First-principles data

According to r²SCAN, Ta5Nb4 (space group #139) (uniaxial [001] strain of +3%, laterally clamped) has a mean distance to the closest neighbouring atom of 2.879 Å, a shortest Nb nearest-neighbour distance of 2.863 Å and a longest center-to-vertex distance in the Nb coordination polyhedron of 2.905 Å.
According to GGA-PBEsol, RuCo3CuAl3 (space group #99) has a calculated bandgap energy of 0.00 eV.
At the LDA level, ScPt2Cd (space group #123) (keeping the ScPt2Zn lattice) shows a density of states within about 0.2 eV of the Fermi energy of 0.261 states/eV per atom and a mean Fermi velocity ⟨vF⟩ of 7.582 10⁵ m/s.
According to SCAN, Sc5Pt4Sn (space group #123) (+1.6% uniaxial deformation along [100]) has a density of states within about 0.2 eV of the Fermi energy of 0.540 states/eV per atom.
According to LDA, SiSe3 (space group #11) (remark: doubtful: it includes the strain energy of another functional's geometry) has a formation energy per atom of -0.08 eV atom⁻¹.
According to PET-OMat-S (machine-learned potential), PbSn2HgTe4 (space group #74) (Imma ordering, 62% unlike pairs) has a transverse wave speed cT in a polycrystalline solid of 1.336 km s⁻¹ and an elastic Debye temperature θD of 140.0 K.
At the MACE-MPA-0 (machine-learned potential) level, LaIrSbO6 (space group #162) shows a cell volume per atom of 14.4 Å³/atom.
According to GGA-PBEsol, Hf4IrNi3 (space group #166) (keeping the Ti4IrNi3 lattice) has a density of states within about 0.2 eV of the Fermi energy of 0.842 states/eV per atom.
According to SevenNet-l3i5 (machine-learned potential), La2TiZnAs2O2 (space group P-4m2) has a stiffness matrix element C44 of 27.27 GPa, a Poisson's ratio (Hill) of 0.304, a polycrystalline longitudinal elastic wave velocity vl of 4.161 km s⁻¹, a transverse wave speed cT in a polycrystalline solid of 2.206 km s⁻¹ and an elastic Debye temperature θD of 272.9 K.
At the r²SCAN level, Zr2Mo2CrC5 (space group #160) (+1% uniaxial deformation along [0001]) shows a unit-cell parameter a of 3.159 Å, a c lattice constant of 38.48 Å, a crystallographic density Dx of 7.284 g/cc, a mean distance to the closest neighbouring atom of 2.204 Å, a shortest C nearest-neighbour distance of 2.149 Å and a longest center-to-vertex distance in the C coordination polyhedron of 2.316 Å.
According to GGA-PBEsol, SiGe7N16 (space group #148) has a calculated bandgap energy of 2.56 eV.
At the r²SCAN level, LaPtAlGe (space group #63) shows a unit-cell parameter a of 4.345 Å, a cell parameter along the b axis of 17.98 Å, a c lattice constant of 4.313 Å, a crystallographic density Dx of 8.547 g/cc, a mean distance to the closest neighbouring atom of 2.682 Å and a shortest Ge nearest-neighbour distance of 2.466 Å.
At the GGA-PBEsol level, Ag2FeCuSb2O8 (space group #81) shows a lowest zone-center optical phonon frequency (negative if imaginary) of 33.71 cm^-1.
At the r²SCAN level, Ti3Ru (space group P4/mmm) shows a crystallographic density Dx of 6.422 g/cc, a mean distance to the closest neighbouring atom of 2.696 Å, a unit-cell parameter a of 3.067 Å, a c lattice constant of 6.724 Å and a shortest interatomic distance involving Ru of 2.645 Å.
At the LDA level, MgGa2Se4 (space group #111) shows a me* of 0.14 m_e.
In experiments on GaTe0.5Se0.5 (alloy, monoclinic, C2/m), the band gap is 1.8 eV (nanostructure, photoluminescence). According to HSE06+D3(BJ), Ga2TeSe (space group #164) has a calculated minimum vertical band gap of 1.321 eV and a reciprocal of the direction-averaged inverse hole effective mass of 0.273 m_e.